formula & space group & system & method & result & lab value \\
\hline
AlGa4InSb6 & #8 & - & r2SCAN & hole mass (harmonic mean over directions) 0.096 m_e & - \\
Cl6LiNa2Tl & #146 & point defect Pb_Na (site 1 of 2), 1 in 6 & PBEsol & theoretical widest gap near the Fermi level 2.200 eV; theoretical gap between filled and empty levels 0.141 eV & - \\
Cl4Sr & #2 & (100)-oriented surface, 20.3 Å film & TASK & ionization energy 7.71 eV & - \\
Ba2O3Pd & #71 & - & PBEsol & volume 17.2 Å³/atom & volume 17.39 Å³/atom (diffraction) \\
Ca3In3Mg2 & #71 & (010)-oriented surface, 12.3 Å film & HSE12s & work function 3.32 eV & - \\
Al5CuIrNi3 & #99 & (110)-oriented surface, 4.1 Å film & LDA & work function 4.80 eV & - \\
Nb2WMo & - & (110) film, about 9 Å thick, with Ta for the outermost Mo & MS0 & density of states within about 0.2 eV of the Fermi level 0.857 states/eV per atom & - \\
Al3Ge2RuZr3 & #157 & point defect Ga_Ge, 1 in 6 & r2SCAN & lattice constant a 6.667 Å; lattice constant c 4.061 Å; mean distance from the doped site to its 9 nearest neighbours 2.766 Å; change in volume per atom 0.219 % & - \\
rhombohedral bismuth iron oxide & #161 & - & TASK & largest spin moment on one atom 4.127 μB & ordered moment 3.8 μB (for Fe, approximate) \\
Ga3LaRh & #107 & point defect Rh_Ga^{0} (5-fold site), 25-atom cell, from the pure elements & PET-OMat-S (machine-learned potential) & formation energy 0.17 eV & - \\
Cu2MnS4Si & #121 & (100)-oriented surface, 7.9 Å film & PBEsol+DMFT & theoretical band gap 0.92 eV & - \\
Al4Ba7Ge9 & #42 & point defect V_Ba^{0} (13-fold site), 40-atom cell, from the pure elements & PBEsol & formation energy 2.62 eV & - \\